crystal  space group  case  theory  average volume per atom [Å³/atom]  measured
cubic MgRh2In  Fm-3m, no. 225  -  DFT (r2SCAN)  16  -
CdHgSe2  P3m1  2 + 2 superlattice  DFT (r2SCAN)  29  -
GaPOS3  P1  -  DFT (PBEsol)  21  -
cubic Nb3Rh  Pm-3n, no. 223  (001) plane strained biaxially by +0.75%  r²SCAN+SOC  17  unstrained Nb3Rh (Pm-3n): volume = 16.73 Å³/atom (diffraction)
orthorhombic Na4Au2PAs  Amm2, no. 38  -  DFT (PBEsol)  22  -
tetragonal Ti4TaCo3  P4/mmm, no. 123  -  DFT (r2SCAN)  14  -
orthorhombic NbGa  Cmcm, no. 63  (010) plane strained biaxially by -0.5%  HSEsol  16  -
Fe2TaGe  Fm-3m  -  mBEEF  13  -
tetragonal ScCoNiB2  I-4m2, no. 119  -  DFT (r2SCAN)  10  -
TlCoCl3  P63/mmc  -2.4% biaxial strain in the (10-10) plane  DFT (PBEsol)  22  -
monoclinic TaGaSeCl4  C2, no. 5  under uniaxial strain of -1% in the [100] direction  r²SCAN+rVV10  26  -
rhombohedral Rb2I2Br3Cl  R3m, no. 160  -  DFT (PBEsol)  36  -
TaFe2Ni  P4/mmm  at 2.5 GPa  DFT (PBEsol)  12  -
Ba3BSbO3  P63/mmc  -  PET-OMat-S (machine-learned potential)  26  -
monoclinic CaTlSbBr2F4  C2, no. 5  -  DFT (r2SCAN)  25  -
tetragonal CaMg2Ag2  I4/mmm, no. 139  (100) plane strained biaxially by +2%  PET-OMat-S (machine-learned potential)  24  -